Experiment gives SrTe (Fm-3m) a refractive index of 2.408 (at 589 nm). B1 SrTe was studied in r2SCANh, of the electrons alone, at long wavelengths, where its double refraction equals 0.000 and its optical index n equals 2.268.
BaCuPH in P4/nmm was studied in r2SCAN+rVV10, where its V/N equals 18.9 A^3/atom.
Within r2SCAN meta-GGA, ordered BeTe0.5Se0.5 in Pna2_1, orthorhombic is found to have an electronic dielectric permittivity ε_el (r2SCAN meta-GGA) of 6.31.
The (001) surface of GeSb3O6 in P21 was studied in r2SCAN+rVV10, where its surface energy per unit area equals 0.48 J m-2.
MgTiTaCuAl4 in Pmm2, orthorhombic was studied in r2SCAN meta-GGA, where its density ρ equals 5.66 g/cm^3, its cohesive energy per atom equals 4.33 eV per atom and its electronic density of states at the Fermi level N(E_F) equals 0.321 per eV per atom.
In experiments on BaTe (Fm-3m), the volume is 42.62 Å³/atom (diffraction). rock-salt BaTe was studied in r2SCAN meta-GGA, where its V/N equals 44.0 A^3/atom.
Within r2SCAN meta-GGA, Ba2HgTaO6 (311) in Fm-3m, cubic is found to have a surface energy per unit area of 0.86 J m-2.
Zn3AlPS3 in R3m was studied in r2SCAN meta-GGA, where its V/N equals 19.8 A^3/atom.
ordered Hf0.5Ti0.5O2 in I4_1/amd, tetragonal was studied in PBE0, where its high-frequency dielectric constant equals 4.28, its lowest optical phonon frequency at Γ equals 103 1/cm and its highest zone-centre vibrational frequency including the LO shift equals 940 1/cm.
cubic HfMo2O8 in P2_13, cubic was studied in r2SCAN meta-GGA, where its incompressibility equals 90 GPa.
Within HSE06+D3, SbCl2F in Pnma is found to have a V/N of 24.2 A^3/atom.
InGa2AlAs4 in I-42m (donors: 5, acceptors: 5, bias: 0.3) was studied in HSE06 with spin-orbit coupling, on the junction's k-mesh, where its computed band gap of the junction material with spin-orbit coupling equals 1.20 eV.
Li2HgTe2 (100) in Fdd2, orthorhombic was studied in r2SCAN+rVV10, where its surface energy per unit area equals 0.27 J m-2.
Measurements on NaSb (P21/c) find a density of 4.03 g/cm³ (monoclinic, calculated from crystal structure). Within r2SCAN+rVV10, NaSb in P2_1/c, monoclinic is found to have a density ρ of 4.14 g/cm^3, a formation energy ΔE_cp relative to the most competing phases of -30 meV atom⁻¹ and a cohesive energy per atom of 2.40 eV per atom.
Within r2SCAN meta-GGA, ordered K0.5Na0.5NbO3 in R3, rhombohedral is found to have a V/N of 12.7 A^3/atom.
Within r2SCAN+rVV10, HgB2Se2 in P-3m1 is found to have a ΔH_f of -0.16 eV per atom.
Within r2SCAN+U, Pb2Ni3O8 (001) in C2/m, monoclinic (spin-unpolarized) (remark: may be polar) is found to have a surface energy per unit area of 1.08 J m-2.
Within r2SCAN meta-GGA, Ba6ThO8 (111) in Fm-3m, cubic is found to have a surface energy per unit area of 0.68 J m-2.
FrH in P6_3/mmc, hexagonal was studied in r2SCAN meta-GGA, where its density ρ equals 4.48 g/cm^3 and its formation energy ΔE_cp relative to the most competing phases equals 40 meV atom⁻¹.
Sr2Si5N8 in Cc (temperature: 300) was studied in Boltzmann equation in r2SCAN, where its mean relative phonon linewidth at 300 K (BTE, r2SCAN) equals 0.78 % and its wave-like tunneling fraction of the lattice thermal conductivity at 300 K from the Boltzmann transport equation with r2SCAN equals 4.94 %.
stannite CuZn2GaSe4 in I-42m was studied in Boltzmann equation in r2SCAN, where its wave-like tunneling fraction of the lattice thermal conductivity at 300 K from the Boltzmann transport equation with r2SCAN equals 1.84 %, its anisotropy factor κ_lat(max)/κ_lat(min) at T = 300 K from the BTE with the r2SCAN meta-GGA equals 1.09, its smallest principal value of the lattice thermal conductivity tensor at 300 K from the Boltzmann transport equation with r²SCAN equals 9.21 W/mK, its mean relative phonon linewidth at 300 K (BTE, r2SCAN) equals 1.37 % and its isotropic average of the lattice thermal conductivity tensor at 300 K (Boltzmann transport, r2SCAN meta-GGA) equals 9.47 W/mK.
Within r2SCAN meta-GGA, the (001) surface of Ta3Mo3N4 in Amm2 is found to have a surface energy per unit area of 1.40 J m-2.
Tl2Pb in P-3m1 was studied in r2SCAN meta-GGA, where its density ρ equals 11.18 g/cm^3, its formation energy ΔE_cp relative to the most competing phases equals 8 meV atom⁻¹, its cohesive energy per atom equals 2.33 eV per atom and its electronic density of states at the Fermi level N(E_F) equals 0.44 per eV per atom.
GeSiN2 in Pna21 (temperature: 300) was studied in Boltzmann equation in r2SCAN, where its Tr(κ_L)/3 (r2SCAN, T = 300 K) equals 55.0 W/mK, its smallest principal value of the lattice thermal conductivity tensor at 300 K from the Boltzmann transport equation with r²SCAN equals 30.15 W/mK, its anisotropy factor κ_lat(max)/κ_lat(min) at T = 300 K from the BTE with the r2SCAN meta-GGA equals 2.43, its mean relative phonon linewidth at 300 K (BTE, r2SCAN) equals 0.42 % and its wave-like tunneling fraction of the lattice thermal conductivity at 300 K from the Boltzmann transport equation with r2SCAN equals 0.30 %.
Within r2SCAN meta-GGA, MgRhIn in I4mm, tetragonal is found to have a ΔH_f of -0.43 eV per atom.
The (001) surface of Mo4TcGeB2 in I4/mcm was studied in r2SCAN meta-GGA, where its E_vac − E_F equals 4.54 eV.
CoRuPS in Pmn21 (no spin) was studied in r2SCAN meta-GGA, where its density ρ equals 6.99 g/cm^3, its cohesive energy per atom equals 4.73 eV per atom and its electronic density of states at the Fermi level N(E_F) equals 0.292 per eV per atom.
Within r2SCAN+rVV10, Ag2NOF7 in P1, triclinic is found to have a density ρ of 4.36 g/cm^3, a formation energy ΔE_cp relative to the most competing phases of -2 meV atom⁻¹ and a cohesive energy per atom of 2.85 eV per atom.
Within r2SCAN+D4, Sb2As4Te3 in P-3m1, trigonal is found to have a magnetic moment per atom of 0.00 μ_B/atom.
Ag2ZnSiTe4 in I-42m, tetragonal (temperature: 300) was studied in r2SCAN meta-GGA, where its lattice thermal conductivity along [001] at 300 K obtained by solving the BTE with r2SCAN force constants equals 1.08 W/mK.
Within r2SCAN+DMFT at 600 K with a fixed double counting, Mn8InSn3S16 in Pmmm, orthorhombic (double counting: fixed, bands: r2scan, kelvin: 600) is found to have a resistivity change with the assumed scattering rate scaled by 0.1 of 4 %, a paramagnetic PF (DMFT, 600 K) of 2.2 μW/(cm K²) and a κ_e(600 K) from paramagnetic DMFT of 1.1 W/mK.
Within r2SCAN+rVV10, Cs2AlOHF5 in P2, monoclinic is found to have a V/N of 16.6 A^3/atom.